* InNaO (P4/mmm): WC near-Fermi-level density of states (DOS, window half-width ≈ 0.2 eV) 0.222 states/eV per atom, average Fermi velocity 5.525 10⁵ m/s
* Cl6InK3 (Fm-3m), at p = 3 GPa: HSE06@PBE calculated minimum direct energy gap 5.548 eV
* Al2AuCd4Ir (R3m): GGA-PBE calculated energy band gap 0.00 eV
* O4TiV (I-4m2): PET-OMat-S (machine-learned potential) wavenumber of the lowest-lying optical phonon at the Brillouin zone centre (negative if imaginary) 83.81 cm⁻¹
* Hg3SSeTe (Imm2): Stillinger-Weber (force field) bulk elastic modulus 51 GPa
* ordered Ga0.75Al0.25N (P3m1), uniaxial strain ε = -1.5% along [0001]: GGA-PBE calculated energy band gap 2.26 eV; vs measured: Ga0.75Al0.25N (alloy): optical gap = 4.2 eV (film, nanostructure, 10 K, approximate absorption edge, waveguide layer in GaN quantum dot heterostructure, photoluminescence excitation)
* Pb6SeTe5 (P-3m1), -2% uniaxial strain along [11-20]: LAK (remark: doubtful) mh* (harmonic average over directions) 0.137 m₀
* Al8Cu3Ru (C2): GGA-PBEsol volumetric mass density 4.767 g/cm^3, mean NN distance 2.487 angstrom, cell parameter a 7.660 angstrom, lattice parameter b 6.048 angstrom, unit cell dimension c 7.801 angstrom, β (conventional cell) 101.9 deg
* BaCo2Mn2O8 (C2/m): PBE+U ΔEf -1.84 eV/atom
* N4Sn3 (I-43d): PBE+D3 (remark: doubtful: the gap is so narrow that the bands may be inverted) mh* (harmonic average over directions) 1.970 m₀
* ordered InGa0.5Al0.5O3 (R3), uniaxial strain ε = +1% along [0001]: GGA-PBE mean transverse strain ε_trans -0.184 %
* FeNi2O6Sb (P21/c): r²SCAN largest local magnetic moment (spin contribution) 4.120 μ_B
* Ge2NiPdSi4 (Pm): GGA-PBE near-Fermi-level density of states (DOS, window half-width ≈ 0.2 eV) 0.290 states/eV per atom
* AlB2-type YB2 (P6/mmm), -0.75% uniaxial strain along [1-100]: GGA-PBEsol mean transverse strain ε_trans 0.111 %
* Mo2S3Te (P3m1): revPBE (remark: doubtful: it includes the strain energy of another functional's geometry) ΔEf -0.58 eV/atom
* α-Ta, at p = 2 GPa: GGA-PBE cell volume per atom 18.1 A^3/atom; vs measured: Ta (Im-3m) at ambient pressure: volume = 18.01 Å³/atom (diffraction)
* NbO6Pb2Ti (Pmm2): MACE-MPA-0 (machine-learned potential) bulk elastic modulus 76 GPa
* ordered KTa0.5Nb0.5O3 (P4/mmm), +3.6% shear, axes [001] and [100]: GGA-PBE calculated minimum direct energy gap 1.919 eV
* CGeSiSn (P3m1): AM05 ΔEf 0.40 eV/atom
* CoPd (Cmmm), +2% uniaxial strain along [001]: GGA-PBEsol near-Fermi-level density of states (DOS, window half-width ≈ 0.2 eV) 0.999 states/eV per atom, spin polarization near EF -74.03 %, largest local magnetic moment (spin contribution) 1.895 μ_B, elastic strain energy 2.196 meV atom⁻¹, axial stress under uniaxial loading (tensile positive) 2.787 GPa; vs measured: unstrained CoPd (phase not stated): ordered moment = 2 μB (for Co, neutron diffraction)
* PtSb2 (P-3m1): GGA-PBE ΔEf -0.32 eV/atom; vs measured: PtSb2 (Pa-3): formation enthalpy = -159.6 kJ/mol, or -0.5514 eV/atom (powder, high-temperature direct synthesis calorimetry)
* AgBiCl2Se (Cmcm), in the unit cell of AgBiSCl2: HSE06@PBE calculated energy band gap 2.26 eV
* ordered PbZr0.5Ti0.5O3 (Amm2), uniaxial strain ε = -2% along [100]: SevenNet-l3i5 (machine-learned potential) (remark: doubtful: it relaxed to a cell whose proportions differ from the given one's by over 8%) cell volume per atom 14.7 A^3/atom
* RbCuMnN2 (P-4m2), at 4.5 GPa: GGA-PBE total magnetic moment per atom 0.60 μB per atom
* ordered Mo0.75W0.25S1.25Se0.75 (P3m1), +1.6% isotropic strain within the (0001) plane: PBE+D3(BJ) elastic strain energy 7.124 meV atom⁻¹, average in-plane stress (tensile positive) 3.980 GPa
* Co3Fe (Pm-3m): PW91 (remark: doubtful) average Fermi velocity 3.076 10⁵ m/s
* PbCaRu2O6 (I-42m): MACE-MPA-0 (machine-learned potential) ΔEf -1.48 eV/atom
* S4SnV (P2/m): DFT-LDA total magnetic moment per atom 0.08 μB per atom
* ordered In1.5Sc1.5BN4 (P3m1): GGA-PBE mh* (harmonic average over directions) 0.478 m₀
* Al2BN4Sc (P-42m): GGA-PBE ΔEf -1.08 eV/atom
* Fe2Ni3Pt3 (Pmmm): PET-OMat-S (machine-learned potential) wavenumber of the lowest-lying optical phonon at the Brillouin zone centre (negative if imaginary) 96.30 cm⁻¹
* TaMoCuAl5 (P4/mmm), -2% biaxial strain in the (001) plane: r²SCAN near-Fermi-level density of states (DOS, window half-width ≈ 0.2 eV) 0.306 states/eV per atom, elastic strain energy 14.16 meV atom⁻¹, average in-plane stress (tensile positive) -7.904 GPa